Computed values

[r2SCAN+rVV10] 1T-niobium ditelluride: D_calc = 7.09 g/cm^3, decomposition energy ΔE_d (compound minus competing phases) = 33 meV per atom, cohesive energy (E_coh) = 4.44 eV atom⁻¹, electronic density of states at the Fermi level N(E_F) = 0.57 per eV per atom [experiment: NbTe2 (C2/m): density 7.6 g/cm³]
[r²SCAN] SnZn3Cs2P4 [Ibam]: V/N = 25.6 Å3/atom
[r²SCAN] Zn4Ni15Mn (102) [P4/mmm]: surface energy σ = 2.38 J m-2
[r²SCAN] Nb5N6 [P6_3/mcm], neutral vacancy on the N sublattice, N-rich: defect formation energy = 2.67 eV
[r2SCAN+rVV10] SnPbTeSe [R3m]: enthalpy of formation = -0.46 eV atom⁻¹
[r²SCAN] CuRhZr (001) [Pnma]: surface energy σ = 1.81 J m-2
[r²SCAN] V5TiC6 [C2/m]: magnetization M = 0.00 μB/atom
[r²SCAN] Sc5Zr5Ga6 [Cm]: magnetization M = 0.00 μB/atom
[r²SCAN] Sn3Zr5N (10-10) [P6_3/mcm] (remark: on (10−10), next to Zr): dissociative chemisorption energy of H2 with fragments on neighbouring sites at the r²SCAN level = -1.23 eV
[r²SCAN] SrV3O6 [Immm] (remark: the magnetic order is undecided): largest site-resolved magnetic moment = 1.06 μB, volume magnetization μ_0M = 0.21 T, energetic preference for ferromagnetism over the lowest-lying alternative ordering = -24 meV per magnetic atom
[r²SCAN] Ge2Nb2O7 [P2_1]: computed bandgap energy = 2.05 eV
[r²SCAN] Cd2Ge2As3P [C2]: enthalpy of formation = -0.15 eV atom⁻¹
[r²SCAN] Nb7CrBa8O28 [Cm]: G = 14 GPa, modulus of elasticity = 39 GPa
[HSE06] MgCa2BaSi2O8 [P-3]: computed E_g^dir = 7.06 eV
[r2SCAN+rVV10] Er4GeTe3 [Pm-3m] (remark: 4f moments left out): magnetization M = 0.00 μB/atom
[r²SCAN] Sn6Fe6Lu [P6/mmm]: V/N = 17.3 Å3/atom
[r²SCAN] Ti2CaO5 (121) [Pbam]: surface energy σ = 1.15 J m-2
[r2SCAN+rVV10] TiCu2Te3 (20-1) [C2/m]: surface energy σ = 0.29 J m-2
[r2SCAN+rVV10] BaY2S4 [Pnma], (302) surface: surface energy σ = 0.95 J m-2
[r2SCAN+rVV10] potassium pentasulfide (K2S5) [P2_12_12_1]: V/N = 25.4 Å3/atom [experiment: volume 26.66 Å³/atom (diffraction)]
[r2SCAN+rVV10, against HSE06's band edges] orthorhombic germanium monosulfide, N on the S site: acceptor energy level E_A measured from the top of the valence band = 0.24 eV, distance of the deepest charge transition level from the closer band edge = 0.24 eV, defect luminescence band maximum = 1.24 eV, classical capture barrier height in the configuration coordinate diagram = 1.86 eV
[r²SCAN] NiNbSi (210) [Pnma] (remark: on (210), N next to Nb, H to Nb and Ni): dissociation barrier of adsorbed NH3 (r2SCAN) = 1.20 eV, dissociative chemisorption energy of NH3 with fragments on neighbouring sites at the r²SCAN level = -1.51 eV, energy of the NH3 dissociation transition state with the r2SCAN functional = -0.136 eV
[band alignment in G0W0 (on r2SCAN's bands)] Bi6MoO12 [R-3], (11-20) surface: ionisation energy of the most stable surface (G₀W₀) = 5.30 eV, EA (G0W0) = 2.55 eV
[HSE06] Hg3K2Ge2S8 [Aea2]: computed bandgap energy = 2.44 eV [experiment: band gap 2.64 eV (α, orthorhombic)]
[r²SCAN] ZnIn2GeO6 [R3], (0001) surface (remark: may be polar): surface energy σ = 1.16 J m-2
[r²SCAN] Ti2La2SiO9 [P2_1/c]: enthalpy of formation = -3.50 eV atom⁻¹
[r²SCAN] tin tetraborate (SnB4O7) [Pmn2_1]: V/N = 8.5 Å3/atom
[r2SCANh] Hg8Mg7CuO16 [C2/m]: V/N = 13.2 Å3/atom
[r2SCAN+rVV10] SnLa2CaN [P4/mmm]: V/N = 25.4 Å3/atom
[r²SCAN] Ti5Hg3 [Cmmm]: magnetization M = 0.84 μB/atom
[r²SCAN] GaLaSr2O5 [Pna2_1]: V/N = 15.0 Å3/atom
[r²SCAN] Nb2PdSn [Fm-3m]: computed bandgap energy = 0.00 eV